Computed values

tetragonal ZrAl3 by PET-OMATPES (a learned potential that was trained on r2SCAN), at its own relaxed structure and not DFT's → cell volume per atom 17.2 Å3/atom; vs lab value: volume = 17.28 Å³/atom (diffraction)
ceria (CeO2) (space group Fm-3m) by LDA → cell volume per atom 12.8 Å3/atom; vs lab value: volume = 13.18 Å³/atom (298 K, diffraction)
α-quartz-type GaAsO4 (space group P3121) by r2SCAN0 → cell volume per atom 13.7 Å3/atom; vs lab value: volume = 13.63 Å³/atom (293 K, diffraction)
cristobalite-like BPO4 by rev-vdW-DF2 → cell volume per atom 10.5 Å3/atom; vs lab value: volume = 10.38 Å³/atom (diffraction)